DFT results

niccolite (nickel arsenide); DFT (PBEsol); V/N 13.9 Å³/atom; vs experiment: volume = 14.07 Å³/atom (diffraction)
delafossite YCuO$_{2}$ (No. 166); DFT (LDA); V/N 14.7 Å³/atom
scheelite-type barium tungstate; DFT (PBEsol); V/N 16.4 Å³/atom
Mo (Im-3m), at 5 GPa; PET-MAD-S 1.6 (machine-learned potential); V/N 15.4 Å³/atom; vs experiment: Mo (Im-3m) at ambient pressure: volume = 15.59 Å³/atom (diffraction)
NaAlGe (No. 129); WC; V/N 21.3 Å³/atom; vs experiment: volume = 21.46 Å³/atom (diffraction)
c-boron nitride, at 12 GPa; PW91; V/N 5.8 Å³/atom; vs experiment: BN (F-43m) at ambient pressure: volume = 5.91 Å³/atom (diffraction)
Hf$_{2}$Pd (No. 139); DFT (r2SCAN); V/N 19.3 Å³/atom; vs experiment: volume = 19.48 Å³/atom (diffraction)
L12 Sc$_{3}$In; revPBE; V/N 23.8 Å³/atom; vs experiment: Sc3In (P63/mmc): volume = 23.13 Å³/atom (diffraction)
Si$_{2}$N$_{2}$O (disilicon dinitride oxide) (No. 36); PET-OMAD-S (machine-learned potential); V/N 12.0 Å³/atom; vs experiment: volume = 11.70 Å³/atom (diffraction)
B1 hafnium nitride, +2% isotropic strain within the (001) plane; SevenNet-0 (machine-learned potential); V/N 12.0 Å³/atom; vs experiment: unstrained HfN (Fm-3m): volume = 11.53 Å³/atom (diffraction)
TiSi$_{2}$C$_{3}$ (No. 156), +1.5% isotropic strain within the (0001) plane; PET-OMat-S (machine-learned potential); V/N 11.7 Å³/atom
hcp lanthanum; DFT (r2SCAN); V/N 37.9 Å³/atom; vs experiment: La (Fm-3m): volume = 37.03 Å³/atom (diffraction)
Li$_{3}$Au (No. 225), uniaxially strained by +3% along [001]; DFT (LDA); V/N 14.4 Å³/atom; vs experiment: unstrained Li3Au (Fm-3m): volume = 15.64 Å³/atom (diffraction)
AlB2-type scandium diboride, -1.6% isotropic strain within the (10$\bar{1}$0) plane; DFT (PBEsol); V/N 9.6 Å³/atom; vs experiment: unstrained ScB2 (P6/mmm): volume = 10.08 Å³/atom (diffraction)
β-tin silicon; DFT (PBEsol); V/N 15.0 Å³/atom; vs experiment: Si (Fd-3m): volume = 20.02 Å³/atom (diffraction)
Cu$_{3}$Sn (No. 194); DFT (PBEsol); V/N 13.8 Å³/atom; vs experiment: Cu3Sn (Cmcm): volume = 14.29 Å³/atom (293 K, diffraction)